HSE06 predicts that orthorhombic NaLuTi2O6 (Amm2) (pressure: 7.5 GPa) has a computed VBM–CBM gap of 3.92 eV.
LDA gives cubic K2AgCoF6 (Fm-3m) a computed VBM–CBM gap of 0.00 eV.
Experimentally, SiC (phase not stated) has a band gap of 2.3 eV (298 K, one of two polymorphs). LDA (VWN) predicts that SiC (P63/mmc) has a computed VBM–CBM gap of 0.00 eV.
Measurements on GaAlO3 (alloy, R-3c) find a band gap of 6.45 eV (film, XPS energy-loss onset). WC predicts that rhombohedral GaAlO3 (R32) has a computed VBM–CBM gap of 4.00 eV.
Experimentally, unstrained Mo3Ir (Pm-3n) has a band gap of 0 eV (a metal, no gap). PBE predicts that cubic Mo3Ir (Pm-3n) ((001) biaxial strain, ε∥ = +2.4%, ε⊥ = 0) has a computed VBM–CBM gap of 0.00 eV.
BLYP gives monoclinic RuPtNi2Si4 (Pm) (remark: doubtful: it relaxed to a cell whose proportions differ from the given one's by over 8%) a computed VBM–CBM gap of 0.00 eV.
r²SCAN gives NaLiTa2S6 (R32) (at 15 GPa) a computed VBM–CBM gap of 0.00 eV.
PBE+SOC gives a sheet of Zr3S5Te (remark: doubtful: the gap is so narrow that the bands may be crossed or inverted) a computed VBM–CBM gap of 0.03 eV.